r2SCAN+rVV10 gives Pb3ScAl3O6(PO4)2 (P321) a mass density of 5.71 g/cm^3, an energy above the convex hull of competing phases of 91 meV per atom and an atomisation energy per atom of 5.74 eV/atom. r2SCAN+rVV10 gives CuCl (P4_2/ncm, #138) (spin polarization neglected) a V/N of 20.9 Å³ per atom. Measurements on CuCl (P63mc) find a volume of 21.25 Å³/atom (diffraction). derived from the RPA on formation and cohesion (on PBEsol's orbitals) gives SnNaN (P6_3mc, #186) a RPA formation energy per N atom of -0.53 eV. r2SCAN+rVV10 gives Cs2PbBr2Cl4 (I4/mmm) a formation enthalpy of -1.56 eV/atom.